First-principles data

NiPt (space group R-3m), +2.25% biaxial strain in the (10-10) plane, other dimensions held by PBEsol => N(E) within ~0.2 eV of E_F 1.539 states/eV per atom, average Fermi velocity 3.219 10⁵ m/s, spin polarization ratio near the Fermi energy -67.72 %, largest local magnetic moment (spin contribution) 0.796 Bohr magnetons, E_strained − E_unstrained 22.12 meV per atom, avg. in-plane stress (+ = tension) 11.27 GPa; vs lab value: unstrained Ni0.5Pt0.5 (alloy, Fm-3m): ordered moment = 0.28 μB (for Ni, magnetic diffuse neutron scattering)
LaCu4In2 (space group I4/mmm) by PBEsol => N(E) within ~0.2 eV of E_F 0.354 states/eV per atom
tetragonal MgLa2Y (space group I-4m2) by PBEsol (remark: doubtful: the average over energy may be far from the value at the Fermi level itself, and can even change the other way) => N(E) within ~0.2 eV of E_F 1.424 states/eV per atom
cubic LiCu3 (space group Pm-3m), +1.2% shear, axes [110] and [001] by vdW-DF2 => N(E) within ~0.2 eV of E_F 0.361 states/eV per atom, E_strained − E_unstrained 0.263 meV per atom, shear stress τ 0.500 GPa
orthorhombic Ti3TaNi2 (space group Fmm2), fixed Zr3TaNi2 cell by HSEsol => N(E) within ~0.2 eV of E_F 0.786 states/eV per atom
hexagonal ZnAg6Al (space group P-6m2) by HSE06 => N(E) within ~0.2 eV of E_F 0.260 states/eV per atom
hexagonal BaAu2 (space group P6/mmm) by PBEsol (remark: doubtful) => N(E) within ~0.2 eV of E_F 0.363 states/eV per atom, average Fermi velocity 5.856 10⁵ m/s
orthorhombic Mo2NiB2 by optPBE-vdW => N(E) within ~0.2 eV of E_F 0.381 states/eV per atom
tetragonal Rh2PdAl (space group I4/mmm), fixed Rh2PdSn cell by HSE06 => N(E) within ~0.2 eV of E_F 0.991 states/eV per atom, average Fermi velocity 2.741 10⁵ m/s
La2MnFeO6 (space group R-3) by PBEsol => N(E) within ~0.2 eV of E_F 0.292 states/eV per atom, spin polarization ratio near the Fermi energy -99.78 %, largest local magnetic moment (spin contribution) 3.330 Bohr magnetons
cubic ScNi4Cu (space group F-43m) by mBEEF => N(E) within ~0.2 eV of E_F 0.938 states/eV per atom
cubic FeNi2Ge (space group Fm-3m) by LDA => N(E) within ~0.2 eV of E_F 1.049 states/eV per atom, average Fermi velocity 2.773 10⁵ m/s, spin polarization ratio near the Fermi energy -55.06 %, largest local magnetic moment (spin contribution) 2.463 Bohr magnetons
monoclinic Ir4In4AlB (space group C2/m) by r2SCAN+D3(BJ) => N(E) within ~0.2 eV of E_F 0.307 states/eV per atom
cubic ScMnCo4 (space group F-43m), fixed YMnCo4 cell by LDA+U+SOC => N(E) within ~0.2 eV of E_F 1.302 states/eV per atom, largest local magnetic moment (spin contribution) 3.442 Bohr magnetons, maximum absolute site-resolved orbital moment m_orb 0.091 Bohr magnetons
tetragonal MoCu6Al (space group P4/mmm) by PBEsol => N(E) within ~0.2 eV of E_F 0.364 states/eV per atom, C11 295.5 GPa, C12 43.35 GPa, C13 149.8 GPa, C33 222.0 GPa, C44 96.61 GPa
orthorhombic NbW (space group Cmmm), pressurized to 10 GPa by LDA => N(E) within ~0.2 eV of E_F 0.566 states/eV per atom, average Fermi velocity 8.198 10⁵ m/s